C7H2BrF4NO (P-1): theory against experiment

Volume
- calculated, r2SCAN+rVV10: 11.55 Å³/atom
- experiment: 12.15 Å³/atom (143 K, diffraction)